Simulation summary

| crystal | space group | theory | remark | result | measured |
|---|---|---|---|---|---|
| Ba3P3O10Cl | Pca21 | MS2 | - | a-axis length 14.247 Å; b-axis length 5.604 Å; c-axis lattice parameter 14.202 Å | a = 14.277, b = 5.597, c = 14.159 Å (293 K, diffraction, on the paper's own axes) |
| MnPSe3 | R-3 | BLYP | it relaxed far from the starting structure | a-axis length 6.558 Å; c-axis lattice parameter 39.280 Å | a = 6.387, c = 19.996 Å (rhombohedral layered van der Waals, hexagonal setting, diffraction) |
| wurtzite CdS | - | r2SCAN-L | - | a-axis length 4.175 Å; c-axis lattice parameter 6.774 Å | a = 4.135, c = 6.749 Å (wurtzite, 298 K) |
| half-Heusler HfPdSn | - | r2SCAN+D3 | - | a-axis length 6.296 Å | a = 6.299 Å (diffraction) |
| Ga2SnGeS6 | Fdd2 | r2SCAN0 | - | a-axis length 7.190 Å; b-axis length 45.585 Å; c-axis lattice parameter 11.822 Å | a = 7.229, b = 45.366, c = 11.607 Å (298 K, diffraction, on the paper's own axes) |
| Ni2SiO4 | Fd-3m | HSEsol | - | a-axis length 7.974 Å | a = 8.045 Å (spinel) |
| ErSi2 | P6/mmm | LAK | - | a-axis length 4.033 Å; c-axis lattice parameter 3.960 Å | a = 3.78 Å (hexagonal) |
| cubic SrF2 | Fm-3m | BLYP | - | a-axis length 5.908 Å | a = 5.8 Å (300 K) |
| hcp Hf | P63/mmc | DFT (LDA) | - | a-axis length 3.119 Å; c-axis lattice parameter 4.944 Å | a = 3.19 Å (hexagonal) |
| sulvanite Cu3NbS4 | P-43m | rVV10 | - | a-axis length 5.518 Å | a = 5.5 Å (X-ray diffraction) |
| CdI2-type MgI2 | - | r2SCAN+D4 | - | a-axis length 4.165 Å; c-axis lattice parameter 6.973 Å | a = 4.14, c = 6.9 Å (CdI2 type) |
| Pb4Ga4GeS12 | P-421c | DFT-r2SCAN | - | a-axis length 12.801 Å; c-axis lattice parameter 6.202 Å | a = 12.673, c = 6.128 Å (tetragonal) |